Computed values

Formula	Space group	Case	Functional	Remark	Result	experiment
matlockite-type LaOCl	-	-	r²SCAN	-	a 4.129 Å; unit cell dimension c 6.952 Å	a = 4.119, c = 6.883 Å
alpha-MnSO4	-	-	PBE0	-	a 5.277 Å; cell length b 8.129 Å; unit cell dimension c 6.882 Å	a = 5.267, b = 8.046, c = 6.848 Å (diffraction, on the paper's own axes)
FeSi-type PdGa	-	-	AM05	-	formation energy -0.72 eV/atom	formation enthalpy -143.2 kJ/mol (powder, direct synthesis calorimetry)
Zn3In2S6	P3m1	-	r²SCAN	-	energy required to separate the solid into free neutral atoms 3.26 eV/atom	-
stibnite Sb2S3	Pnma	-	PBE+D3	-	bulk modulus K 34 GPa	bulk modulus 27.2 GPa (300 K, synchrotron powder XRD)
LaPO4	P21/c	on the r2SCAN+rVV10 structure	r²SCAN	of the electrons alone, at long wavelengths	refractive index 1.83; Δn 0.0569	refractive index 1.84 (monazite, at 589 nm, greatest principal value)
Ca4GdO(BO3)3	Cm, monoclinic	-	RPBE	-	aggregate shear modulus 40.1 GPa; Young's modulus (isotropic average) 104 GPa; isotropic Poisson's ratio 0.299; elastic stiffness c11 146 GPa; elastic stiffness c12 53.4 GPa; elastic stiffness c13 61.7 GPa	-
iridarsenite (IrAs2)	-	-	r²SCAN	-	formation energy -0.56 eV/atom	-
HgIn2S4	Fd-3m	on the r2SCAN structure	B3LYP	-	calculated energy band gap 1.61 eV	band gap 1.67 eV (10 K, optical transmission)
WCl4	C2/m	-	HSEsol	-	magnetic moment 0.00 μB per atom	-
Li2B4O7	I41cd, tetragonal	-	r2SCANh, Reuss's bound, as under hydrostatic pressure	-	bulk modulus K 38 GPa	-
IrS2	Pnma, orthorhombic	-	revTPSS	-	formation energy -0.32 eV/atom	formation enthalpy -133.1 kJ/mol (298.15 K)
β-K3AlF6	-	-	SCAN	-	formation energy -3.47 eV/atom	K3AlF6 (I41/a): formation enthalpy -3326.3 kJ/mol, or -3.4475 eV/atom (298 K)
BaIn2O4	P21/c	on the r2SCAN structure	r2SCANh	-	calculated energy band gap 2.60 eV	band gap 2.8 eV (monoclinic, powder, diffuse reflectance)
Na3Li(SO4)2·6H2O	R3c	-	r2SCAN+D3	-	aggregate shear modulus 16.7 GPa; Young's modulus (isotropic average) 43.5 GPa; isotropic Poisson's ratio 0.300; elastic stiffness c11 60.3 GPa; elastic stiffness c12 25.1 GPa; elastic stiffness c13 23.5 GPa	-
RbY(TeO3)2	Pnma	on the r2SCAN structure	HISS	-	calculated min. direct gap 4.75 eV	-